First-principles data

- Ag<sub>2</sub>GaAlS<sub>4</sub> (No. 82), +2.4% biaxial (001) strain at constant perpendicular cell length: r²SCAN calculated minimum direct energy gap 1.823 eV
- SrGaGeH (P3m1), -2% biaxial strain in the (10-10) plane: DFT-LDA (remark: doubtful: the gap is so narrow that the bands may be crossed or inverted) calculated minimum direct energy gap 0.153 eV
- La<sub>2</sub>YLuO<sub>6</sub> (No. 156), +1.5% [11-20] uniaxial strain, lateral dimensions fixed: GGA-PBE calculated minimum direct energy gap 3.569 eV
- KBiHf<sub>2</sub>O<sub>6</sub> (No. 25), uniaxial strain ε = +1.5% along [010]: HSE06@PBE calculated minimum direct energy gap 4.847 eV
- In<sub>2</sub>AlAs<sub>3</sub> (No. 119): HSE06@PBE calculated minimum direct energy gap 0.976 eV
- In<sub>2</sub>PAs (No. 156): PBE0 calculated minimum direct energy gap 1.421 eV
- Pb<sub>2</sub>TiSnO<sub>6</sub> (No. 25), using the Ba<sub>2</sub>TiSnO<sub>6</sub> cell parameters: GW (G0W0 from PBE) calculated minimum direct energy gap 3.228 eV
- SiC<sub>7</sub> (No. 215), +2.4% biaxial strain parallel to (001): HSE calculated minimum direct energy gap 3.420 eV
- MgSnO<sub>3</sub> (No. 160): GGA-PBE (remark: doubtful) calculated minimum direct energy gap 1.475 eV
- Mg<sub>3</sub>PAs (No. 25), +2% biaxial strain parallel to (001): HSE06@PBE calculated minimum direct energy gap 1.846 eV
- InGaS2, sheet, on the lattice of InGaSe2: HSE06@PBE calculated minimum direct energy gap 2.131 eV
- Ga4TeSe3 (P3m1), +0.75% uniaxial strain along [11-20]: DFT-LDA calculated minimum direct energy gap 0.381 eV
- HfSi<sub>5</sub>N<sub>8</sub> (No. 6): GGA-PBE calculated minimum direct energy gap 3.041 eV
- tetragonal SiS<sub>2</sub>: HSE06@PBE calculated minimum direct energy gap 3.848 eV
- GeSn3O8 (P2/m): optB88-vdW calculated minimum direct energy gap 0.416 eV
- KScSiO<sub>4</sub> (No. 173), using the KAlSiO<sub>4</sub> cell parameters: HSE calculated minimum direct energy gap 6.216 eV
- Pb2Zn2S3Se (P3m1): HSE06@PBE calculated minimum direct energy gap 1.912 eV
- low-cristobalite GaPO<sub>4</sub>: HSE06@PBE calculated minimum direct energy gap 6.304 eV; vs experiment: GaPO4 (P3121): band gap 7.1 eV
- SnSiO4 (Cmmm), at 6 GPa: HSE06@PBE calculated minimum direct energy gap 4.428 eV
- AlSb (F-43m), +0.8% biaxial strain in the (001) plane: GW (G0W0 from PBE) calculated minimum direct energy gap 2.233 eV; vs experiment: unstrained AlSb (F-43m): smallest direct gap 2.3 eV
- CdZnW<sub>2</sub>O<sub>8</sub> (No. 3), uniaxial strain ε = +1.2% along [100]: PBE0@PBE calculated minimum direct energy gap 5.490 eV
- orthorhombic Ag<sub>2</sub>SO<sub>4</sub>: HSE calculated minimum direct energy gap 3.214 eV
- ScGaN<sub>2</sub> (No. 166), +1% biaxial strain parallel to (10-10): GW (G0W0 from PBE) calculated minimum direct energy gap 3.617 eV
- BaSrZrTiO<sub>6</sub> (No. 47): TPSS calculated minimum direct energy gap 2.439 eV
- 10H-ZnS (No. 186), uniaxial strain ε = -2.4% along [0001]: GGA-PBE calculated minimum direct energy gap 1.995 eV; vs experiment: unstrained ZnS (sphalerite, F-43m): band gap 3.6 eV (at Γ)
- CaAl<sub>2</sub>HfO<sub>6</sub> (No. 155): HSE06@PBE calculated minimum direct energy gap 5.787 eV
- ZnO (No. 194): r²SCAN calculated minimum direct energy gap 1.111 eV; vs experiment: ZnO (P63mc): band gap 3.34 eV
- h-BN, +2.4% [11-20] uniaxial strain, lateral dimensions fixed: HSE06@PBE calculated minimum direct energy gap 4.697 eV; vs experiment: BN (hexagonal (layered), P63/mmc): smallest direct gap 6.42 eV (film, 300 K, photocurrent excitation spectroscopy)
- In<sub>8</sub>P<sub>7</sub>As (No. 8): PBE+D3 calculated minimum direct energy gap 0.672 eV
- AlPO4 (I-4), +2% biaxial strain in the (001) plane, other dimensions held: GW (G0W0 from PBE) calculated minimum direct energy gap 8.924 eV
- Mg<sub>2</sub>SbCl (No. 156): GGA-PBE calculated minimum direct energy gap 0.971 eV
- Ga<sub>3</sub>AlAs<sub>3</sub>Sb (No. 8): HSE calculated minimum direct energy gap 1.184 eV